Computed values

B3LYP predicts that Al1 N2 Sc1 (space group Cm) has a theoretical smallest direct gap of 2.241 eV.
HLE17 predicts that Ag1 Al1 Ge1 O4 (space group I-4) has a theoretical band gap of 1.7 eV.
DFT-PBEsol predicts that Cu1 La2 Ni4 Si3 (space group P-4m2) (-1.5% (110) biaxial strain, out-of-plane dimension fixed) has a density of states within about 0.2 eV of the Fermi level of 0.680 states/eV per atom, an energy relative to the unstrained cell of 6.431 meV/atom and a mean in-plane stress, positive in tension of -4.559 GPa.
SevenNet-l3i5 (machine-learned potential) predicts that In1 S4 Sb1 (space group P-1) has a bulk modulus of 13 GPa.
DFT-r2SCAN predicts that magnesium acetylide (MgC2) (space group P4_2/mnm) (-0.8% equibiaxial strain in (001)) has a theoretical band gap of 2.9 eV.
DFT-r2SCAN gives Cr1 La2 P4 Ru3 (space group P-4m2) a spin polarisation near the Fermi level of -2.40 % and a largest spin moment on one atom of 3.300 μB.
PET-OMAD-S (machine-learned potential) gives Ag5 Sc4 Zr1 (space group P4/mmm) a bulk modulus of 90 GPa.
DFT-HSE06 predicts that Ti2SnS3Se3 (space group P3m1) (-1.5% uniaxial strain along [1-100], other dimensions held) has a theoretical band gap of 0.0 eV.
MACE-MPA-0 (machine-learned potential) predicts that Al1 B4 Cr1 Mn2 (space group Pmmm) (remark: without LO-TO splitting) has a highest zone-center phonon of 889 cm⁻¹.
DFT-PBEsol gives Ca1 Mg1 S2 (space group Pmmn) a mean electronic relative permittivity of 5.309 and a long-wavelength refractive index (mean over directions) of 2.304.
DFT-PBEsol predicts that HfTiSiGe (space group P21/m) (+1.6% biaxial strain in the (001) plane) has a density of states within about 0.2 eV of the Fermi level of 0.373 states/eV per atom, an energy relative to the unstrained cell of 6.248 meV/atom and a mean in-plane stress, positive in tension of 3.855 GPa.
DFT-PBEsol gives alpha′-Ag3In a lowest optical phonon at the zone centre (negative if imaginary) of 97.20 cm⁻¹.
DFT-PBEsol predicts that Ag4InSn2Sb (space group I4/mmm) has a volume of 23 Å³ per atom.
HISS gives Nb1 S1 Se3 Ta1 (space group P-3m1) (P = 8 GPa) a density of states within about 0.4 eV of the Fermi level of 0.557 states/eV per atom.
vdW-DF-cx gives In12 Mn1 (space group Im-3) (P = 3 GPa) a density of states within about 0.4 eV of the Fermi level of 0.505 states/eV per atom, a spin polarisation near the Fermi level of -18.69 % and a largest spin moment on one atom of 3.490 μB.
TASK predicts that calcium molybdate (CaMoO4) (space group I4_1/a) (P = 16 GPa) has a theoretical band gap of 4.2 eV. Experiment gives CaMoO4 (I41/a) at ambient pressure a band gap of 4.76 eV (single crystal, optical absorption edge).
PET-OMat-S (machine-learned potential) gives Ag1 Cu2 Ru5 (space group Cm) (remark: without LO-TO splitting) a highest zone-center phonon of 266 cm⁻¹.
SCAN gives stannite copper manganese tin sulfide (under uniaxial strain of +1% in the [001] direction) a density of states within about 0.2 eV of the Fermi level of 0.055 states/eV per atom, a spin polarisation near the Fermi level of 39.02 % and a largest spin moment on one atom of 4.237 μB. Experiment gives unstrained Cu2MnSnS4 (I-42m) an ordered moment of 4.28 μB (single crystal, for Mn, 2 K, single-crystal neutron diffraction).
DFT-HSE06 gives Cd2HfZrN4 (space group Imma) (Imma order with 46% unlike pairs) (remark: doubtful: it includes the strain energy of another functional's geometry) a formation energy of -0.8 eV per atom.
DFT-r2SCAN gives stannite-type Cu2HgSnTe4 (under uniaxial strain of +1.2% in the [001] direction) a lattice constant a of 6.230 Å, a lattice constant c of 12.52 Å, a density of 6.540 g/cm³, a mean distance to the nearest neighbour of 2.646 Å, a shortest distance from Sn to its first shell of neighbours of 2.813 Å and a longest distance from Sn to its first shell of neighbours of 2.813 Å. In experiments on unstrained Cu2HgSnTe4 (tetragonal, I-42m), a = 6.191 Å and the density is 6.66 g/cm³ (directly measured, not X-ray).
GFN1-xTB (tight binding) predicts that B3 Ga1 N4 (space group Imm2) (P = 6 GPa) has an electron effective mass of 0.49 electron masses.
r2SCAN+D3(BJ) predicts that C12H10Cl2HgN2O4 (space group P-1) (-1.5% equibiaxial strain in (001)) (remark: doubtful) has a hole mass (harmonic mean over directions) of 2.097 m_e.
r2SCAN+D3(BJ) gives C14H14N4O4 (space group P-1) (+1.5% equibiaxial strain in (001)) a lattice constant a of 4.704 Å, a lattice constant b of 8.727 Å, a lattice constant c of 8.700 Å, a density of 1.509 g/cm³, a mean distance to the nearest neighbour of 1.135 Å and a shortest distance from N to its first shell of neighbours of 1.253 Å.
MACE-MPA-0 (machine-learned potential) predicts that Al3 Cu2 Pd1 (space group P4/mmm) has a lowest optical phonon at the zone centre (negative if imaginary) of 87.88 cm⁻¹.